formula  symmetry  case  method  cell volume per atom [Å³ per atom]  measured
ordered Mg₀.₅Cd₀.₅B₂  Pmmm  -  r2SCAN  10.3  -
RhSi2  Fm-3m  -  HSE06  14.8  -
molybdenum dioxide  R3m  -  vdW-DF-cx  11.2  MoO2 (P21/c): volume 10.96 Å³/atom (diffraction)
V6Ru7  R-3m  +0.75% uniaxial strain along [0001]  r2SCAN  13.4  -
ordered Mg₀.₂₅Hg₀.₅Zn₀.₂₅Te  Pmm2  ε_[001] = -1%, uniaxial  HSE06  33.2  -
Sb₆S₂Te₇  C2/m  -  r2SCAN+D3(BJ)  31.0  -
CaBiSeS  R3m  -  WC  26.0  -
Tl₄O₅Te  I4/m  -  r2SCAN  18.5  -